Within HSE06, KNa2Sb (No. 225) is found to have a calculated direct band gap of 1.41 eV and a calculated Eg (with SOC) of 1.22 eV. When KNa2Sb (Fm-3m) is measured, the band gap is 1.0 eV.
Within HSE06, Bi8In3Nb4MoO28 (No. 1) is found to have a calculated direct band gap of 1.53 eV.
Within HSE06, LaMoBO6 (P21/c) is found to have a calculated direct band gap of 5.36 eV.
Sb4Se3S3 (No. 11) was studied in HSE06, where its calculated direct band gap equals 1.64 eV and its calculated Eg (with SOC) equals 1.48 eV. Experiment gives Sb4Se3S3 (alloy, Pnma) a band gap of 1.33 eV (nanostructure, optical absorption).
V2SiO4 (No. 227) was studied in HSE06, where its calculated direct band gap equals 3.08 eV.
PtIn6Ge2O9 (Fm-3m) was studied in HSE06, where its calculated direct band gap equals 2.64 eV and its calculated Eg (with SOC) equals 2.48 eV.
Within r2SCAN+D4, Po2TeSe6 (No. 12) is found to have a calculated direct band gap of 0.53 eV.
cubic SrTiO3 was studied in HSE06, where its calculated direct band gap equals 3.73 eV, its calculated Eg (with SOC) equals 3.34 eV, its density equals 5.16 g/cc and its decomposition energy ΔEd (compound minus competing phases) equals -35 meV atom⁻¹. Experiment gives it a smallest direct gap of 3.75 eV (perovskite, ellipsometry), a band gap of 3.25 eV (perovskite, ellipsometry) and a density of 5.13 g/cm³ (isometric, single crystal).
Within r2SCAN, Ca2InPN4 (I-4) is found to have a calculated direct band gap of 3.47 eV.
Ba2CuO2Br (No. 166) was studied in HSE06, where its calculated direct band gap equals 3.82 eV and its calculated Eg (with SOC) equals 3.80 eV.
Within HSE06, Zn3Al2Se6 (No. 5) is found to have a calculated direct band gap of 2.86 eV.
Within r2SCAN0, SrPdZr7O16 (No. 1) (spin-restricted) is found to have a calculated direct band gap of 4.97 eV and a density of 5.73 g/cc.